Computed values

| compound | symmetry | system | functional | remark | result | lab value |
|---|---|---|---|---|---|---|
| Au₃In₅Sb | Imm2 | (100) slab, 9.3 Å thick | LDA | doubtful: it includes the strain energy of another functional's geometry | surface energy 0.81 J/m² | - |
| Ga₂Al₄N₃P₃ | P3m1 | neutral interstitial Cu, pure-element reservoirs, 48-atom supercell | PBEsol+D3(BJ) | doubtful: it includes the strain energy of another functional's geometry | defect formation energy 1.64 eV | - |
| SrRh₂Ga₂ | I4/mmm | neutral Sr vacancy, 25-atom simulation cell | r2SCAN | - | mean outward shift of the defect site's first shell of neighbours -0.009 Å; largest shift of a host atom 0.046 Å | - |
| SnS | P4/m | - | HSE06 | - | theoretical widest gap near the Fermi level 0.850 eV; theoretical gap between filled and empty levels 0.850 eV | SnS (Pnma): band gap 1.01 eV (powder, diffuse reflectance spectroscopy) |
| Ni₃Si | Pm-3m | - | TASK | - | density of states within about 0.4 eV of the Fermi level 0.619 states/eV per atom | - |
| Al₆P₂As₃Sb | P3m1 | Te dopant on an As site (site 3 of 3), 1 of 12 replaced | SCAN+rVV10 | doubtful | theoretical widest gap near the Fermi level 0.493 eV | - |
| Zn₅S₃Se₂ | Imm2 | - | HSE06 | - | theoretical band gap 2.88 eV | - |
| Sr₂GdNbO₆ | P2₁/c | - | MACE-MPA-0 (machine-learned potential) | - | bulk modulus 127 GPa | - |
| PtGaGe | F-43m | neutral Ga vacancy, pure-element reservoirs, 24-atom supercell | r2SCAN | doubtful | defect formation energy 1.58 eV | - |
| Zn₂Pt₁₉Ag₁₅ | Cm | long dopant–dopant distance | BEEF-vdW | - | density of states within about 0.4 eV of the Fermi level 0.705 states/eV per atom | - |
| MnW₃Fe₂B₄ | Amm2 | - | PBEsol | - | density of states within about 0.4 eV of the Fermi level 0.613 states/eV per atom; spin polarisation near the Fermi level -21.41 %; largest spin moment on one atom 1.853 μB; energy of mixing from Mn2FeB2 and W2FeB2 in the P4/mbm structure 6.713 meV/atom | - |
| B1 CdS | - | - | PBEsol | - | bulk modulus 84 GPa | CdS (P63mc): bulk modulus 61.5 GPa |
| K₂TiF₅ | Immm | (100) slab, 9.9 Å thick | r2SCAN | - | surface energy 0.50 J/m² | - |
| CuBC₄N₄ | P-43m | Re dopant on a Cu site, 1 of 4 replaced | r2SCAN | - | theoretical widest gap near the Fermi level 1.124 eV; theoretical gap between filled and empty levels 0.000 eV | - |
| WVS3Se | P3m1 | neutral Se interstitial, 36-atom cell | vdW-DF | - | density of states within about 0.4 eV of the Fermi level 0.324 states/eV per atom; spin polarisation near the Fermi level -18.11 %; net spin moment of the cell 4.464 μB; largest spin moment on one atom 0.746 μB | - |
| ScPt6Al | P4/mmm | neutral B interstitial, 32-atom cell | PBEsol | - | density of states within about 0.4 eV of the Fermi level 0.474 states/eV per atom | - |